Q: What does DFT-LDA give for rock-salt InP (space group Fm-3m) (on the lattice of InAs)?
A: The near-Fermi-level density of states (DOS, window half-width ≈ 0.2 eV) is 0.598 states/eV per atom and the Fermi velocity averaged over the Fermi surface is 7.280 10⁵ m/s.

Task: estimate the PBE+U result for V2Cs3F9 (space group P63/mmc).
Answer: net spin moment 0.3 μB/atom

Q: What does PBE0@PBE give for Ge2Si (space group I-4m2) (-2% isotropic strain within the (110) plane)?
A: The computed lowest direct bandgap is 1.353 eV.

Q: What does DFT-LDA give for fcc In?
A: The near-Fermi-level density of states (DOS, window half-width ≈ 0.2 eV) is 0.454 states/eV per atom, the Fermi velocity averaged over the Fermi surface is 14.60 10⁵ m/s, the second-order elastic constant C11 is 47.37 GPa, the second-order elastic constant C12 is 48.93 GPa and the second-order elastic constant C44 is 9.74 GPa.

Q: What does rVV10 give for GeSc2S2Te2 (space group R3m) (at 1.5 GPa)?
A: The V/N is 26 Å^3/atom.

Task: estimate the PET-OMAD-S+D3(BJ) (machine-learned potential) result for tetradymite-type Sb2SeTe2 (space group R-3m) (-0.8% biaxial strain in the (0001) plane).
Answer: E_strain 0.538 meV atom⁻¹ and mean in-plane normal stress in the tension-positive convention -0.423 GPa

Q: What does DFT (PBEsol) give for Al5Ni2IrRu2 (space group P4mm) (+0.75% isotropic strain within the (001) plane)?
A: The V/N is 13 Å^3/atom.

Task: estimate the optB88-vdW result for V2ScN2I (space group P-6m2).
Answer: V/N 14 Å^3/atom

Q: What does DFT-LDA give for GeSi3O8 (space group C2/m) (+0.75% isotropic strain within the (100) plane)?
A: The conduction-band effective mass is 0.49 m0.

Task: estimate the r2SCAN meta-GGA result for InScN2 (space group P4/mmm) (+2.4% strain applied along the [110] axis) (remark: without LO-TO splitting).
Answer: maximum zone-center phonon frequency (no LO-TO splitting) 536 1/cm

Task: estimate the DFT (PBEsol) result for Ni2AuSn (space group Fm-3m).
Answer: near-Fermi-level density of states (DOS, window half-width ≈ 0.2 eV) 0.525 states/eV per atom and Fermi velocity averaged over the Fermi surface 6.673 10⁵ m/s

Q: What does PBE+D3(BJ) give for BiTeI (space group P21/c) (on the lattice of AuTeI)?
A: The average nearest-neighbor distance ⟨dNN⟩ is 2.953 angstrom and the average nearest-neighbor distance at the 4-coordinate Bi site is 3.029 angstrom.

Q: What does SevenNet-l3i5 (machine-learned potential) give for GaHgO2 (space group Cmmm)?
A: The lowest zone-center optical phonon frequency (negative if imaginary) is -27.62 1/cm.

Task: estimate the DFT (PBEsol) result for YSc5N6 (space group P-3m1).
Answer: V/N 12 Å^3/atom

Q: What does HSE06 hybrid DFT give for rutile GeO2 (space group P42/mnm) (-1% isotropic strain within the (001) plane)?
A: The computed energy gap is 3.3 eV.
Measurements on unstrained GeO2 (rutile, P42/mnm) find a band gap of 4.68 eV (10 K, optical absorption).

Q: What does DFT (PBE) give for FeNi3 (space group Pmmn) (+1% isotropic strain within the (001) plane)?
A: The near-Fermi-level density of states (DOS, window half-width ≈ 0.2 eV) is 0.929 states/eV per atom, the degree of spin polarisation around EF is -64.48 %, the highest spin moment of any atom is 2.825 Bohr magnetons, the E_strain is 2.233 meV atom⁻¹ and the mean in-plane normal stress in the tension-positive convention is 3.234 GPa.
As measured, unstrained FeNi3 (Cu3Au type, Pm-3m) has an ordered moment of 2.99 μB (for Fe, ordered state).

Q: What does DFT (PBEsol) give for a nanosheet of SnSiCS (remark: doubtful)?
A: The E_vac − E_CBM is 3.6 eV.

Task: estimate the PET-OMAD-S (machine-learned potential) result for monoclinic BiBaO3 (space group C2/m) (-1% strain applied along the [010] axis).
Answer: E_strain 0.663 meV atom⁻¹ and applied uniaxial stress (σ > 0 for tension) -1.296 GPa

Q: What does GFN1-xTB (tight binding) give for Ge3C (space group P-3m1)?
A: The lowest zone-center optical phonon frequency (negative if imaginary) is -466.6 1/cm.

Task: estimate the DFT (PBE) result for Ru3Mo2 (space group R-3m) (-1% isotropic strain within the (10-10) plane).
Answer: ε⊥ (normal to the (10-10) plane) 0.906 %

Task: estimate the HSE06 hybrid DFT result for Sc2AuAgO4 (space group P-6m2) (constrained to the AgAuIn2O4 lattice).
Answer: computed lowest direct bandgap 3.184 eV

Q: What does DFT (PBEsol) give for SnCd4S6 (space group Cc)?
A: The density ρ is 4.768 g/cm3, the average nearest-neighbor distance ⟨dNN⟩ is 2.465 angstrom, the cell length a is 12.43 angstrom, the b lattice parameter is 7.241 angstrom, the unit-cell edge length c is 12.46 angstrom and the angle β between the conventional lattice vectors a and c is 109.2 degrees.

Task: estimate the DFT (PBEsol) result for Co2RhRu (space group P3m1).
Answer: near-Fermi-level density of states (DOS, window half-width ≈ 0.2 eV) 1.053 states/eV per atom, Fermi velocity averaged over the Fermi surface 3.653 10⁵ m/s, degree of spin polarisation around EF -7.25 % and highest spin moment of any atom 1.673 Bohr magnetons

Task: estimate the DFT (PBEsol) result for NiSi2 (space group Fm-3m) (-1.5% uniaxial strain along [001]).
Answer: near-Fermi-level density of states (DOS, window half-width ≈ 0.2 eV) 0.294 states/eV per atom, Fermi velocity averaged over the Fermi surface 6.613 10⁵ m/s, E_strain 0.658 meV atom⁻¹ and applied uniaxial stress (σ > 0 for tension) -1.041 GPa

Task: estimate the DFT (PBE) result for Sn (space group Pm-3m) (started as Pm-3m).
Answer: V/N 29 Å^3/atom
When Sn (I41/amd) is measured, the volume is 27.05 Å³/atom (diffraction).

Task: estimate the DFT (PBEsol) result for Pb3STe2 (space group Cmcm) (remark: doubtful: the gap is so narrow that the bands may be inverted).
Answer: conduction-band effective mass 0.15 m0

Q: What does SevenNet-l3i5 (machine-learned potential) give for CuNaO2 (space group P4/mmm)?
A: The structural energy difference relative to the Cmcm form is 230.5 meV atom⁻¹.

Task: estimate the PET-MAD-S 1.6 (machine-learned potential) result for Ga3NAs2 (space group P3m1) (remark: without LO-TO splitting).
Answer: maximum zone-center phonon frequency (no LO-TO splitting) 579 1/cm

Q: What does DFT (PBE) give for AgMo (space group Pm-3m) (remark: doubtful)?
A: The Fermi velocity averaged over the Fermi surface is 3.914 10⁵ m/s.

Q: What does revTPSS give for PdFe3Li3O8 (space group R-3m)?
A: The highest spin moment of any atom is 4.027 Bohr magnetons.

Task: estimate the r2SCAN meta-GGA result for SnCdO3 (space group Cm) (remark: doubtful: it includes the strain energy of another functional's geometry).
Answer: formation energy per atom -1.4 eV/atom

Q: What does MACE-MPA-0+D3(BJ) (machine-learned potential) give for Al2GaInN4 (space group P-42m) (P = 2.5 GPa) (remark: without LO-TO splitting)?
A: The maximum zone-center phonon frequency (no LO-TO splitting) is 696 1/cm.